Calculated properties

Task: estimate the revPBE+D3(BJ) result for tetragonal SnSiGe2 in P-4m2, tetragonal.
Answer: calculated energy gap between occupied and unoccupied states 0.192 eV

Task: estimate the revPBE result for a neutral S monovacancy (site 3 of 5) in a sheet of W2MoS5Se (27-atom supercell) (remark: doubtful).
Answer: conduction band minimum below the vacuum level 4.7 eV

Q: What does DFT (PBE) give for substitutional Ge on the Al site in rhombohedral GaAlO3 in R3c, rhombohedral (1 in every 8 substituted)?
A: The substitution energy E_sub is 5.8 eV.

Task: estimate the r2SCAN meta-GGA result for substitutional Hf on the La site (site 1 of 3) in monoclinic Cs3La3Si2I4 in Cc, monoclinic (1 in every 6 substituted).
Answer: calculated energy gap between occupied and unoccupied states 0.419 eV

Task: estimate the PBE+D3(BJ) result for a neutral Se monovacancy (site 2 of 3) in trigonal Pt2SSe3 in P-3m1, trigonal (36-atom supercell, elemental reference states).
Answer: energy of formation 1.8 eV

Q: What does MACE-MPA-0 (machine-learned potential) give for a neutral Sc monovacancy (18-fold site) in monoclinic Sc3Au3Ga8 in C2/m, monoclinic (28-atom supercell, elemental reference states)?
A: The energy of formation is 2.2 eV.

Q: What does PET-OMAD-S (machine-learned potential) give for the (110) face of tetragonal Ti2Ag in I4/mmm, tetragonal (12.1 Å slab)?
A: The surface energy per unit area is 1.9 J/m2.

Q: What does TASK give for orthorhombic Pb2HfSnO6 in Amm2, orthorhombic?
A: The calculated largest Eg near the Fermi energy is 3.723 eV and the calculated energy gap between occupied and unoccupied states is 3.723 eV.

Task: estimate the r2SCAN meta-GGA result for monoclinic YSc2N3 in C2/c, monoclinic.
Answer: calculated largest Eg near the Fermi energy 0.435 eV and calculated energy gap between occupied and unoccupied states 0.435 eV

Q: What does BLYP give for C40 TaSi2 (remark: doubtful: it includes the strain energy of another functional's geometry)?
A: The heat of formation is -0.1 eV/atom.
When TaSi2 (P6222) is measured, the formation enthalpy is -116.8 kJ/mol, or -0.4035 eV/atom.

Task: estimate the rev-vdW-DF2 result for Be2Br3Cl in Cm.
Answer: mh* (harmonic average over directions) 2.962 m₀ and ΔE_mix vs. Ibam BeCl2 and Ibam BeBr2 2.811 meV atom⁻¹

Task: estimate the r2SCAN meta-GGA result for a neutral Ge vacancy (site 11 of 11) in Ge11C in P3m1 (36-atom cell).
Answer: DOS within ~0.4 eV of EF 0.203 states/eV per atom

Task: estimate the WC result for substitutional N on the O site (site 1 of 10) in monoclinic Ta3SbO10 in Pm, monoclinic (10% N doping).
Answer: net magnetic moment of the simulation cell (spin only) 1 μB and maximum atom-resolved spin moment 0.696 μB

Q: What does DFT (PBE) give for the (111) face of cubic Ni3Ga in Pm-3m, cubic (4.1 Å slab)?
A: The DOS within ~0.2 eV of EF is 1.280 states/eV per atom, the spin polarisation in the vicinity of the Fermi level is -58.02 % and the maximum atom-resolved spin moment is 0.389 μB.

Q: What does r2SCAN0 give for monoclinic SnSiGeC3 in Cm, monoclinic?
A: The calculated band gap Eg is 2.7 eV.

Task: estimate the r2SCAN+D3(BJ) result for monoclinic TiBr4 in C2/c, monoclinic.
Answer: calculated density 4.172 g cm⁻³, nearest-neighbor distance averaged over all atoms 2.414 angstrom, cell length a 12.28 angstrom, b 7.539 angstrom, c-axis lattice parameter 6.320 angstrom and conventional-cell β 90.54 °
Experiment gives TiBr4 (β, Pa-3) a density of 3.37 g/cm³ (298 K).

Q: What does MACE-MPA-0 (machine-learned potential) give for orthorhombic Fe2GeSi in Pmn21, orthorhombic?
A: The GH is 90.41 GPa and the E_VRH is 222.4 GPa.

Task: estimate the DFT (PBE) result for a neutral As monovacancy in tetragonal SrNi2As2 in I4/mmm, tetragonal (25-atom supercell).
Answer: DOS within ~0.4 eV of EF 0.598 states/eV per atom

Q: What does MACE-MPA-0 (machine-learned potential) give for triclinic Ge2SnSiO8 in P1, triclinic?
A: The heat of formation is -2.0 eV/atom.

Task: estimate the DFT (PBE) result for a sheet of ZrSnTe4 in P2/m (1 layer).
Answer: E_vac − EF 5.1 eV

Task: estimate the DFT (PBEsol) result for rhombohedral MgCdSTe in R3m, rhombohedral.
Answer: heat of formation -0.7 eV/atom

Task: estimate the PET-OMat-S+D3(BJ) (machine-learned potential) result for orthorhombic CsYCdTe3 in Cmcm, orthorhombic.
Answer: average volume per atom 36 A^3/atom

Task: estimate the LDA+SOC result for a two-dimensional crystal of beta-GaSe in P63/mmc, hexagonal (thickness 1 layer).
Answer: valence band maximum below the vacuum level 6.0 eV
When GaSe (P-6m2) is measured, the ionisation energy is 5.4 eV (ultraviolet photoemission in ultrahigh vacuum).

Q: What does DFT (PBEsol) give for the (010) face of orthorhombic Zr2NiZnGe2 in Immm, orthorhombic (5.7 Å slab)?
A: The DOS within ~0.2 eV of EF is 0.894 states/eV per atom.